First-principles data

compound  symmetry  system  method  remark  result  experimental value
Si5Ge3  P-43m  -2.25% uniaxial strain along [110], other dimensions held  r²SCAN  without LO-TO splitting  highest zone-center phonon 490 cm-1  -
NaCl-type potassium fluoride  -  -  HSE03  -  calculated band gap 8.51 eV  band gap 11.0 eV (rock-salt, approximate)
Y2Sc3AlN6  Cm  -  WC  doubtful: the gap is so narrow that the bands may be inverted  hole mass (harmonic mean over directions) 0.481 m_e  -
MnFe3N  P4/mmm, tetragonal  -  MACE-MPA-0 (machine-learned potential)  without LO-TO splitting  highest zone-center phonon 629 cm-1  -
molybdenum(VI) oxide-II  -  +1.6% uniaxial strain along [010]  rVV10  -  calculated smallest direct gap 2.587 eV  MoO3 (orthorhombic alpha-MoO3, Pnma): smallest direct gap 3.2 eV (nanostructure, diffuse reflectance spectroscopy)
SrMg2Pb  P4/mmm  -  r²SCAN  -  volume 30.4 Å³/atom  -
tetragonal cesium superoxide  I4/mmm, tetragonal  +1% biaxial strain in the (001) plane  AM05  -  density of states within about 0.2 eV of the Fermi level 2.314 states/eV per atom; mean Fermi velocity 0.916 10⁵ m/s; energy relative to the unstrained cell 0.199 meV/atom; mean in-plane stress, positive in tension 0.411 GPa  -
LaYTa2O8  C2  -0.75% biaxial strain in the (001) plane  PBE  -  lattice constant a 7.111 Å; lattice constant b 11.24 Å; lattice constant c 5.143 Å; density 7.522 g/cm³; mean distance to the nearest neighbour 1.983 Å; shortest distance from O to its first shell of neighbours 1.867 Å  -